Calculated properties

Ag3Ba5 (Fmmm), neutral silver vacancy (V_Ag) (site 1 of 3), 32-site supercell by BEEF-vdW -> average DOS within approximately ±0.4 eV of the Fermi level 1.071 states/eV per atom
La3Sb5Ti (P6_3/mcm), zirconium-on-titanium substitution (Zr_Ti), 1 in every 4 substituted by DFT (r2SCAN) -> length of lattice vector a 9.623 angstrom, lattice parameter c 6.358 angstrom, average distance from the dopant site to its 8 nearest neighbors 3.009 angstrom, relative change in volume per atom 0.771 %
(010) KO5RuSr2 surface (Immm), d_slab = 6.1 Å by hybrid DFT (HSE06) (remark: not the ground state) -> VBM depth below vacuum 5.2 eV
BCuSSe (I2_12_12_1) by r2SCAN+D3(BJ) -> electron band mass 0.42 m0
Cu2GeO4 (C2/c) by hybrid DFT (HSE06) -> calculated maximum gap around the Fermi energy 3.207 eV, calculated occupied-unoccupied gap 3.207 eV, largest local spin magnetic moment μ_spin 0.763 μ_B [expt.: Cu2GeO4 (I41/amd): ordered moment = 0.89 μB (for Cu, 2 K, neutron powder diffraction)]
Nb3VN4 (P3m1), (11-20) surface, 4.7 Å film by HSE12+SOC (remark: doubtful) -> VBM depth below vacuum 3.8 eV
SrRu2P2 (I4/mmm), neutral Ru-on-P antisite, 25-atom cell by r2SCAN+SOC -> average DOS within approximately ±0.4 eV of the Fermi level 0.599 states/eV per atom
(100) NiS8Zr4 surface (C2/m), d_slab = 8.4 Å by DFT (r2SCAN) -> surface formation energy 1.4 J/m^2
Al6CuNi3 (Amm2) by OFR2 -> average DOS within approximately ±0.4 eV of the Fermi level 0.232 states/eV per atom
(100) Ag4Pd3 surface (Immm), d_slab = 7.0 Å by r2SCAN+D3(BJ)-ATM -> average DOS within approximately ±0.2 eV of the Fermi level 0.384 states/eV per atom
CGeTi3 (Cmcm) by DFT (PBEsol) -> bulk elastic modulus 169 GPa
Ca3MnGa3Ge2, (10-10) film, about 12 Å thick (on the ordered crystal's own axes) by DFT (r2SCAN) -> vacuum work function 2.9 eV
CdSbO2F (P21/m), sheet, 2 layers by HSE06+D3 -> VBM depth below vacuum 6.8 eV
In14Ni3Pd3 (R3m), cobalt-on-nickel substitution (Co_Ni), 1 in every 6 substituted by DFT (r2SCAN) -> average DOS within approximately ±0.4 eV of the Fermi level 0.304 states/eV per atom
Ge5Sn (Cm), arsenic-on-tin substitution (As_Sn), 1 in every 6 substituted by DFT (r2SCAN) (remark: doubtful) -> ΔE_sub 0.3 eV
NbNi (P4/mmm) by BEEF-vdW -> atomic volume 14 Å^3/atom
HgK2P2Rb2 (R-3m), antimony-on-phosphorus substitution (Sb_P), 1 in every 8 substituted by GW (G0W0@PBE) -> calculated maximum gap around the Fermi energy 1.475 eV, calculated occupied-unoccupied gap 1.475 eV
Ca4Al6O13 (I-43m), Pb substituting for Al, 1 in 12 by DFT (PBEsol) -> total spin magnetic moment of the cell 1 μ_B, largest local spin magnetic moment μ_spin 0.150 μ_B
ordered Hf0.25Ti0.75N (C2/m) by r2SCAN+D3(BJ)-ATM -> average DOS within approximately ±0.4 eV of the Fermi level 0.406 states/eV per atom
(11-20) Al4Ir2RhTi surface (R-3m), d_slab = 10.7 Å by BEEF-vdW (remark: not the ground state; doubtful: it includes the strain energy of another functional's geometry) -> surface formation energy 1.6 J/m^2
LiRuO3 (Pnma), (100) surface, 10.3 Å film by DFT (PBEsol) -> surface formation energy 1.1 J/m^2
GaNb4Se2Te6 (Imm2), neutral selenium vacancy (V_Se), 26-site supercell by hybrid DFT (HSE06) (remark: doubtful: the average over energy may be far from the value at the Fermi level itself, and can even change the other way) -> average DOS within approximately ±0.4 eV of the Fermi level 0.267 states/eV per atom
Au3Cu7 (C2/m) by EAM (force field) -> Voigt–Reuss–Hill shear modulus 51.88 GPa, E_VRH 143.7 GPa, ν (Hill average) 0.385, polycrystalline longitudinal sound velocity 4.617 km s⁻¹, polycrystalline shear wave velocity 1.996 km s⁻¹, θ_D^el 284.0 K
CNbTi2 (C2/m) by rev-vdW-DF2 (remark: doubtful: it includes the strain energy of another functional's geometry) -> formation energy per atom -0.5 eV per atom